We ran HSE06 on the neutral point defect Va_P (site 5 of 7) in AlGa7P7As in Cm (32-atom cell) and found that its theoretical largest Eg near the Fermi energy is 0.421 eV and its theoretical energy gap between occupied and unoccupied states is 0.000 eV.
When PbMgSSe in P-6m2 is calculated with M08-SO, the theoretical largest Eg near the Fermi energy is 2.952 eV and the theoretical energy gap between occupied and unoccupied states is 2.952 eV.
We ran HSE06 on the point defect As_Se (next to 1 Y) in barium yttrium indium selenide Ba2YInSe5 in P21 (1 in 20) (remark: doubtful) and found that its theoretical largest Eg near the Fermi energy is 0.913 eV. As measured, undoped Ba2YInSe5 (Cmc21) has a band gap of 2.31 eV (powder, diffuse reflectance).
When the point defect Bi_Mn in cesium manganese chloride Cs2MnCl4 in C2/m (1 in 4) is calculated with HSE06, the theoretical largest Eg near the Fermi energy is 1.882 eV, the theoretical energy gap between occupied and unoccupied states is 1.236 eV, the net magnetic moment of the simulation cell (spin only) is 4 μ_B and the maximum atom-resolved spin moment is 4.557 μ_B.
When Mg substituting for Cd (site 4 of 5) in Cd5S2Se3 in Cm (1 in 15) is calculated with HSE06, the theoretical largest Eg near the Fermi energy is 1.645 eV and the theoretical energy gap between occupied and unoccupied states is 1.645 eV.
We ran HISS on Cu2CdSiS2Se2 in Fmm2 and found that its theoretical largest Eg near the Fermi energy is 2.467 eV and its theoretical energy gap between occupied and unoccupied states is 2.467 eV.
When the neutral point defect Na_i in sodium lithium iridium chloride Na2LiIrCl6 in R3 (40-atom cell) is calculated with HSE06, the theoretical largest Eg near the Fermi energy is 2.567 eV, the net magnetic moment of the simulation cell (spin only) is 1 μ_B and the maximum atom-resolved spin moment is 0.223 μ_B.
When the neutral point defect Va_In (next to 4 P) in Ga3In2P4As in Cm (30-atom cell) is calculated with MS1, the theoretical largest Eg near the Fermi energy is 1.233 eV and the theoretical energy gap between occupied and unoccupied states is 0.000 eV.
When the neutral point defect Ga_i in indium gallium selenide In7GaSe8 in P3m1 (48-atom cell) is calculated with HSE06+D3(BJ), the theoretical largest Eg near the Fermi energy is 0.893 eV and the theoretical energy gap between occupied and unoccupied states is 0.000 eV.
When InGaAl3As5 in Cm is calculated with RS-DDH, the theoretical largest Eg near the Fermi energy is 1.782 eV and the theoretical energy gap between occupied and unoccupied states is 1.782 eV.
When the neutral point defect O_i in SrPO3F in P21/c (24-atom cell) is calculated with r2SCAN+D4, the theoretical largest Eg near the Fermi energy is 5.086 eV and the theoretical energy gap between occupied and unoccupied states is 5.086 eV.
When the neutral point defect Va_Te (site 4 of 4) in cadmium zinc telluride Cd3ZnTe4 in Pmc21 (32-atom cell) is calculated with r2SCAN, the theoretical largest Eg near the Fermi energy is 1.270 eV and the theoretical energy gap between occupied and unoccupied states is 1.270 eV.
We ran HSE06 on the point defect Cd_Cu in lisiguangite (BiPtCuS3) (12.5% Cd) and found that its theoretical largest Eg near the Fermi energy is 1.252 eV and its theoretical energy gap between occupied and unoccupied states is 0.000 eV.
We ran HSE06 on AlGa5PSb5 in P1 and found that its theoretical largest Eg near the Fermi energy is 0.304 eV and its theoretical energy gap between occupied and unoccupied states is 0.304 eV.
When Ge3N4 in I41/amd is calculated with vdW-DF2, the theoretical largest Eg near the Fermi energy is 0.892 eV and the theoretical energy gap between occupied and unoccupied states is 0.892 eV.
We ran HSE06 on the point defect Zr_Zn in zinc oxide ZnO2 in Pa-3 (1 in 16) and found that its theoretical largest Eg near the Fermi energy is 2.493 eV, its theoretical energy gap between occupied and unoccupied states is 0.948 eV, its net magnetic moment of the simulation cell (spin only) is 2 μ_B and its maximum atom-resolved spin moment is 0.388 μ_B. Measurements on ZnO2 (Pa-3) find a band gap of 4.6 eV (nanostructure, optical absorption).